compound & space group & case & functional & remark & result & observed \\
\hline
C18H12N2Se2 & P-1 & - & HSE06+D3(BJ) & doubtful: it relaxed to a cell whose proportions differ from the given one's by over 8% & atomic volume 10.8 A^3/atom & - \\
In3Al3Se2Te4 & Cm & (001) plane strained biaxially by +1%, remaining dimensions unchanged & HSE06+D3 & - & calculated energy gap 1.90 eV & - \\
C16H11BrO & P1 & - & rVV10 & - & E_form -0.14 eV/atom & - \\
GaB3N2P2 & - & sheet & N12-SX & doubtful & ionization energy 5.67 eV & - \\
NaMoIn2F6 & I4/mmm & - & r2SCAN & - & atomic volume 15.8 A^3/atom & - \\
ordered MnSe0.5Te0.5 & Pmmn & - & PBEsol & not the ground state & DOS within ~0.2 eV of EF 0.677 states/eV per atom; spin polarization ratio near the Fermi energy -31.28 %; maximum local spin moment 3.839 Bohr magnetons & - \\
Pt2Ni3Al5 & P2/m & +2.4% axial strain along [001] at fixed cross-section & r2SCAN & - & average nearest-neighbour interatomic distance 2.534 Å; minimum first-shell distance around Pt 2.586 Å; maximum first-shell bond length around platinum 3.059 Å & - \\
CN6O & Pnma & +2.25% biaxial strain parallel to (001) & r²SCAN+D3(BJ) & - & calculated direct band gap 3.983 eV & - \\
Mg2RuH6 & Fm-3m & -1% strain applied along the [111] axis & PBEsol & doubtful: two programs disagree under PBEsol & directional harmonic mean hole mass ⟨1/mh*⟩⁻¹ 8.338 m₀ & - \\
Ge4Zn2O4Br3Cl & P1 & at 4 GPa & r²SCAN+rVV10 & - & calculated energy gap 2.38 eV & - \\
Si3Ge6C & R3m & - & PET-OMAD-S (machine-learned potential) & - & atomic volume 19.6 A^3/atom & - \\
GeC & P3m1 & - & PET-OMat-S (machine-learned potential) & - & E_form 0.37 eV/atom & - \\
BeHg3S2Te2 & R3m & - & PBEsol & - & E_form -0.23 eV/atom & - \\
Ni3Se4 & Fd-3m & +1.5% biaxial strain in the (001) plane & PBEsol+DMFT & - & calculated energy gap 0.00 eV & unstrained Ni3Se4 (C2/m): band gap = 0 eV (metallic, no gap) \\
TiMo2Si3Ge3 & C2 & - & mBEEF & - & DOS within ~0.2 eV of EF 0.364 states/eV per atom & - \\
CsLiZrF6 & P312 & - & r2SCAN & - & atomic volume 18.5 A^3/atom & - \\
MgZnSnAl2 & I4mm & - & PBEsol & without LO-TO splitting & highest Γ-point phonon frequency 290 cm^-1 & - \\
Pb2Ti3O8 & C2/m & - & r2SCAN & - & calculated direct band gap 2.130 eV & - \\
LaAu3As2 & C2/m & - & PBEsol & - & E_form -0.50 eV/atom & - \\
C18H15ClF3NO & P1 & - & r²SCAN+D3(BJ) & - & crystal density 1.504 g/cm^3; average nearest-neighbour interatomic distance 1.156 Å; cell parameter a 4.942 Å; b-axis lattice constant 8.116 Å; unit-cell edge length c 10.20 Å; average Cl-site bond length (first coordination sphere) 1.741 Å & - \\
VCo & Pm-3m & +3% axial strain along [111] at fixed cross-section & v2-sregTM & - & DOS within ~0.2 eV of EF 0.661 states/eV per atom; average Fermi velocity 2.958 10⁵ m/s; spin polarization ratio near the Fermi energy 64.93 %; maximum local spin moment 1.359 Bohr magnetons & - \\
RbCO & I4/mmm & - & r2SCAN & - & effective mass of electrons 0.61 m₀ & - \\
S & P21/c & at 1.5 GPa & GW (G0W0@r²SCAN) & - & calculated direct band gap 3.697 eV & - \\
Sc3InAl2N6 & Amm2 & - & B1WC & - & calculated energy gap 1.79 eV & - \\
Mn2AlZn & P4/mmm & - & PBEsol & - & total magnetic moment per atom 1.16 μ_B/atom & - \\
Ni2SnSb & Amm2 & - & PBEsol & doubtful & DOS within ~0.4 eV of EF 0.480 states/eV per atom & - \\
Rb4HgP2 & R-3m & - & r2SCAN & - & directional harmonic mean hole mass ⟨1/mh*⟩⁻¹ 2.051 m₀ & - \\
TiFePd2 & I4/mmm & - & PBEsol & - & C12 170.3 GPa; C13 141.9 GPa; C33 300.8 GPa; C44 112.4 GPa; maximum local spin moment 2.591 Bohr magnetons; isotropic Poisson ratio (VRH) 0.297 & - \\
Y5BSe4 & I4/m & - & PBEsol & - & atomic volume 22.3 A^3/atom & - \\
Cu4IrNiAl6 & P4mm & - & r²SCAN+rVV10 & - & atomic volume 12.7 A^3/atom & - \\
BaCuTeO6 & P-31c & - & MACE-MPA-0 (machine-learned potential) & - & K0 80 GPa & - \\
C10H7Sb3 & P-1 & - & r²SCAN+D3(BJ) & - & atomic volume 15.1 A^3/atom & - \\